Task: estimate the PBEsol result for B2 cobalt monoaluminide (Pm-3m).
Answer: maximum phonon frequency at Γ (simulation cell) 400.1 cm-1, Poisson's ratio from the Hill-averaged bulk and shear moduli 0.232, speed of sound (longitudinal, polycrystalline) 7.569 km s⁻¹, vt (polycrystal) 4.471 km s⁻¹ and Debye temperature from elastic constants 658.3 K
Measurements on it find a Debye temperature of 630 K (calorimetric, adiabatic low-temperature calorimetry).

Q: What does rVV10 give for monoclinic OsHBr6 (C2/m) (at 4 GPa)?
A: The maximum phonon frequency at Γ (simulation cell) is 966.2 cm-1 and the largest atomic spin magnetic moment is 1.287 μ_B.

Q: What does PET-OMAD-S (machine-learned potential) give for monoclinic SnSi3 (Cm)?
A: The maximum phonon frequency at Γ (simulation cell) is 452.8 cm-1.

Q: What does r²SCAN+D3(BJ) give for monoclinic Ba4RhAsBrCl (P2/m)?
A: The maximum phonon frequency at Γ (simulation cell) is 155.8 cm-1 and the enthalpy of mixing ΔH_mix from the P2/m end members Ba4RhAsBr2 and Ba4RhAsCl2 is -2.207 meV/atom.

Task: estimate the PBEsol result for Ba3MgO4 (P63/mmc).
Answer: maximum phonon frequency at Γ (simulation cell) 466.0 cm-1

Q: What does r²SCAN give for TiAgIn (F-43m)?
A: The maximum phonon frequency at Γ (simulation cell) is 219.2 cm-1.

Task: estimate the HSE06 result for RbAlSbH (P3m1).
Answer: maximum phonon frequency at Γ (simulation cell) 1626 cm-1

Q: What does HSE06 give for rhombohedral Co4AsP3SeS3 (R3)?
A: The maximum phonon frequency at Γ (simulation cell) is 482.9 cm-1 and the enthalpy of mixing ΔH_mix from the R3 end members Co4P4SeS3 and Co4As4SeS3 is 17.09 meV/atom.